Simulation summary

r²SCAN run on Ho3Ag4Sb4 (space group P-43m) finished: volume per atom = 26 Å^3/atom
r2SCAN+U run on Li3Ni4Al3O10 (space group Pm) finished: volume per atom = 9 Å^3/atom
r2SCANh run on TlInS2-III finished: volume per atom = 24 Å^3/atom; vs measured: volume = 23.63 Å³/atom (diffraction)
r2SCAN+U run on Sr3Co2IrO9 (space group P-3m1) finished: volume per atom = 12 Å^3/atom
r²SCAN run on PdTlPb6 (space group Cm) finished: volume per atom = 29 Å^3/atom
r²SCAN run on BaCdTl (space group P-62m) finished: volume per atom = 33 Å^3/atom
r2SCAN+U run on NaNi2TeO6 (space group C2221) finished: volume per atom = 13 Å^3/atom
r²SCAN run on Fe2MnSn (space group Cmcm) finished: volume per atom = 15 Å^3/atom
HSEsol run on RbZnAuSe2 (space group Cmme) finished: volume per atom = 27 Å^3/atom
r²SCAN run on MnNiAs (space group R3m) finished: volume per atom = 14 Å^3/atom
r²SCAN run on SrMg2Sb2 (space group P-3m1) finished: volume per atom = 30 Å^3/atom; vs measured: volume = 29.96 Å³/atom (diffraction)
r2SCAN+U run on LaYMn2O6 (space group Pmc21) finished: volume per atom = 12 Å^3/atom
HSEsol run on RbCdBr3 (space group Pnma) finished: volume per atom = 31 Å^3/atom
r2SCANh run on Mg2TiGeO6 (space group R3) finished: volume per atom = 10 Å^3/atom
r2SCAN+rVV10 run on Cs3W5S10F3 (space group C2) finished: volume per atom = 21 Å^3/atom
r2SCAN+U run on Cs2RbVCl6 (space group Fm-3m) finished: volume per atom = 33 Å^3/atom